Compound	Symmetry	System	Theory	Remark	ω_max(Γ) [cm^-1]	measured
Cd₂HgS₂Se	P3m1	-	PET-OMAD-S (machine-learned potential)	without LO-TO splitting	280	-
Sb₂SeTe₂	-	2D form, -0.5% uniaxial strain along the shortest lattice vector	GGA-PBEsol	without LO-TO splitting	187	-
Ge₃Br₂I₄	P3̄m1	-	DFT-LDA	without LO-TO splitting	200	-
InGaS₂	I222	-	SevenNet-l3i5 (machine-learned potential)	without LO-TO splitting	338	-
rock-salt indium monotelluride	-	3 GPa	GGA-PBE	without LO-TO splitting	96	-
Ta5WC6	C2/m	-	PET-OMat-S (machine-learned potential)	without LO-TO splitting	655	-
cubic zirconium nitride	-	-	revTPSS	without LO-TO splitting	502	-
GaY₃N₄	P3m1	-	GGA-PBE	without LO-TO splitting	593	-
Tl₃SbS₃	R3m	+0.75% [112̄0] uniaxial strain	GGA-PBEsol	without LO-TO splitting	304	unstrained Tl3SbS3 (R3m): highest zone-centre phonon = 326 cm⁻¹ (powder, 77 K, infrared absorption)
HYO₂	Pmn2₁	-	MACE-MPA-0 (machine-learned potential)	without LO-TO splitting	2959	-
Sn2FeH6	Fm-3m	-	GGA-PBE	without LO-TO splitting	1540	-
AlTaO₄ (aluminum tantalate)	P2/c	-	GGA-PBEsol	without LO-TO splitting	845	-